DFT results

GGA-PBEsol predicts that rock-salt SnSb [Fm$\bar{3}$m, #225] has a phonon-limited resistivity at 300 K of 9.2 μΩ cm. When SnSb (alloy, R-3m) is measured, the resistivity is 28 μΩ cm (295 K, four-probe). GGA-PBEsol gives trigonal magnesium zinc selenide (MgZnSe$_2$) [P3m1, #156] (remark: without LO-TO splitting) a top optical phonon of 292 cm-1. GGA-PBEsol predicts that trigonal intermetallic Pt$_2$CuAl [P3m1, #156] has a volume of 14.0 Å³/atom. r²SCAN predicts that rhombohedral sodium tantalum nitride (NaTaN$_2$) [R$\bar{3}$m, #166] has a lattice constant a of 3.124 Å, a lattice constant c of 16.88 Å, a density of 8.098 g/cm³, a mean distance to the nearest neighbour of 2.204 Å, a shortest distance from N to its first shell of neighbours of 2.108 Å and a longest distance from N to its first shell of neighbours of 2.108 Å. When NaTaN2 (R-3m) is measured, a = 3.13, c = 17.013 Å (293 K, powder X-ray diffraction). PET-OMat-S (machine-learned potential) gives B1 HfN (uniaxially strained by -0.8% along [110]) an energy relative to the unstrained cell of 0.668 meV/atom and a uniaxial stress, positive in tension of -2.370 GPa. GGA-PBEsol gives trigonal calcium beryllium phosphide (CaBe$_2$P$_2$) [P$\bar{3}$m1, #164] an energy of formation of -0.76 eV/atom. GGA-PBEsol gives tetragonal intermetallic Nb$_2$MoRu [P4/mmm, #123] a volume of 15.9 Å³/atom. GGA-PBEsol predicts that TiRuAgAl [I-4m2] has a lattice constant a of 3.734 Å, a lattice constant c of 8.510 Å, a density of 7.943 g/cm³ and a mean distance to the nearest neighbour of 2.640 Å. LDA predicts that tetragonal intermetallic PtHg$_2$ [P4/mmm, #123] has a density of states within about 0.2 eV of the Fermi level of 0.300 states/eV per atom and a mean Fermi velocity of 10.33 10⁵ m/s. GGA-PBEsol gives B1 BaTe a lattice constant a of 6.943 Å, a density of 5.258 g/cm³, a mean distance to the nearest neighbour of 3.471 Å and a mean distance from Ba to its 6 nearest neighbours of 3.471 Å. In the lab, it shows a = 6.99 Å (powder, X-ray diffraction) and a density of 5.13 g/cm³ (298 K). r²SCAN gives cubic intermetallic AuGa$_2$ [Fm$\bar{3}$m, #225] (at the lattice parameters of PtGa$_2$) an electron-phonon coupling constant λ of 0.745 and an electrons' mean free path at 300 K of 9.286 nm. Measurements on unstrained AuGa2 (fluorite, Fm-3m) find an electron–phonon coupling constant of 0.442 (single crystal, by McMillan's formula, from measured Tc, assuming mu* = 0.1). GGA-PBEsol predicts that trigonal zirconium tungsten nitride (ZrWN) [P3m1, #156] (at the lattice parameters of TiWN) has a phonon-limited resistivity at 300 K of 13.0 μΩ cm.